Calculated properties

Task: estimate the rev-vdW-DF2 result for ThSe$_{2}$ (Amm2).
Answer: volume per atom 25.3 Å^3/atom
In experiments on ThSe2 (Pnma), the volume is 25.41 Å³/atom (diffraction).

Task: estimate the r2SCAN+rVV10 result for GaYO (P4/nmm).
Answer: volume per atom 18.8 Å^3/atom

Q: What does r²SCAN give for Nb$_{3}$Pb$_{2}$CsO$_{10}$ (Pmc2$_{1}$)?
A: The volume per atom is 15.2 Å^3/atom.

Q: What does r2SCAN+rVV10 give for TlPbAs (P-3m1)?
A: The volume per atom is 29.4 Å^3/atom.

Task: estimate the r²SCAN result for Na$_{2}$SrC$_{2}$O$_{6}$ (R3).
Answer: volume per atom 12.7 Å^3/atom

Task: estimate the r²SCAN result for YTl$_{2}$SbS$_{4}$ (R$\bar{3}$m).
Answer: volume per atom 26.1 Å^3/atom

Task: estimate the r²SCAN result for AlMg$_{3}$Sr$_{2}$ (R$\bar{3}$m).
Answer: volume per atom 29.1 Å^3/atom

Task: estimate the r²SCAN result for KNbWO6 (Cc).
Answer: volume per atom 15.8 Å^3/atom